Calculated properties

ordered In0.5Ga1.5NAs (Cm, monoclinic) / HSE06 / calculated bandgap: 0.00 eV
ordered KSbSe0.5Te1.5 (P1, triclinic), neutral Te_{Se} center, periodic cell with 32 atoms / GGA-PBEsol / largest host-atom relaxation distance: 0.434 Å
Fe2Co3Ni2 (C2/m, monoclinic) / GGA-PBEsol / atomic volume: 10.6 Å³/atom
MnAlSi (Pnma) / HSE06 / calculated bandgap: 1.99 eV
Sr2Pd4InAs3 (C222, orthorhombic), La_{Sr} center, on 1 of 6 sublattice sites / OFR2 / mean density of states in a window of roughly ±0.4 eV centred on EF: 0.539 states/eV per atom
germanium disulfide (Pc, monoclinic), B_{Ge} center (site 5 of 6), on 1 of 12 sublattice sites / GGA-PBEsol / lattice constant a: 6.783 Å / cell length b: 22.14 Å / cell parameter along the c axis: 6.784 Å / average bond length at the dopant site (4 nearest neighbors): 1.914 Å / ΔV_atom/V_atom: -1.466 %
TiMoPt2Al4 (Pmm2, orthorhombic) / HSE06 / mean density of states in a window of roughly ±0.4 eV centred on EF: 0.458 states/eV per atom
beta-MoSi2 (P6222) / PBEsol+DMFT / maximum PM-phase persistent d-shell moment: 0.035 Bohr magnetons / max. instantaneous d moment: 1.676 Bohr magnetons
Pd7SnGe2 (Fmmm), Pt substituting for Pd (11-fold site), 1 in 21 / GGA-PBEsol / energy of substitution: 0.12 eV
Li3Ba2TaN4 (C2/c, monoclinic), (001) slab, 14.4 Å thick / HSE06 / E_vac − E_VBM: 3.42 eV
Ag8In (I4/mmm, tetragonal), (100) slab, 4.3 Å thick / GGA-PBEsol (remark: doubtful) / E_vac − EF: 4.31 eV
Au6GeBi2 (P-3m1), (0001) surface, 12.3 Å film / HSE12 (remark: doubtful) / mean density of states in a window of roughly ±0.2 eV centred on EF: 0.233 states/eV per atom
FePbO3 (R-3, rhombohedral) / r2SCAN+rVV10 / atomic volume: 14.6 Å³/atom
ordered K0.5Li0.5CuCl2 (I222, orthorhombic), (001) slab, 8.0 Å thick / HSE06 / avg. NN distance rNN: 2.321 Å / film thickness (nucleus to nucleus): 6.997 Å / shortest interatomic distance: 2.135 Å
americium oxychloride (P4/nmm, tetragonal) / GGA-PBEsol / magnetic moment: 2.00 Bohr magnetons per atom
CsAgTeS3 (P21/c, monoclinic), P_{S} center (site 3 of 3), on 1 of 12 sublattice sites / r²SCAN / calculated largest gap near EF: 1.207 eV / calculated E_LUMO − E_HOMO: 0.374 eV [experimental value: undoped CsAgTeS3 (β-KAgTeS3 type): band gap = 2.4 eV]
CsMnF4 (P4/n, tetragonal) / r2SCAN+rVV10 / maximum local spin moment: 3.429 Bohr magnetons [experimental value: ordered moment = 4 μB (for Mn, 2.2 K, neutron powder diffraction)]
Ca5Al4 (C2/m, monoclinic) / r²SCAN / mean density of states in a window of roughly ±0.4 eV centred on EF: 0.671 states/eV per atom
ordered In0.75Ga0.25Sb (P-4m2, tetragonal), neutral Sb_{i} center, periodic cell with 32 atoms / r²SCAN / largest host-atom relaxation distance: 2.245 Å
Ni7Zn3 (C2/m, monoclinic) / SevenNet-0 (machine-learned potential) / G_VRH: 61.02 GPa / Hill Young's modulus EH: 165.4 GPa / Hill-averaged Poisson ratio: 0.356 / longitudinal acoustic velocity (polycrystalline average): 5.573 km s⁻¹ / shear sound speed (polycrystalline): 2.638 km s⁻¹ / Debye temperature ΘD from the average sound velocity: 391.6 K
Mg3Ir2PdIn3 (P-62m, hexagonal), (10-10) slab, 6.6 Å thick / HSE06 (remark: doubtful: it includes the strain energy of another functional's geometry) / γ_surf: 1.34 J/m^2
BaCuSe2 (P4/nmm, tetragonal) / r²SCAN / lattice constant a: 4.641 Å / cell parameter along the c axis: 9.510 Å / density: 5.818 g/cm³ / avg. NN distance rNN: 2.648 Å / shortest interatomic distance: 2.406 Å
Ti5V7 (P-3m1, trigonal), Zr_{Ti} center (next to 6 V), on 1 of 15 sublattice sites / GGA-PBEsol / energy of substitution: 0.14 eV
Ir7Si (Fm-3m, cubic), neutral V_{Ir} center (next to 10 Ir and 2 Si), periodic cell with 32 atoms / HSE06 (remark: doubtful: the k-mesh, or the interpolation on it, may be too coarse) / mean density of states in a window of roughly ±0.4 eV centred on EF: 0.509 states/eV per atom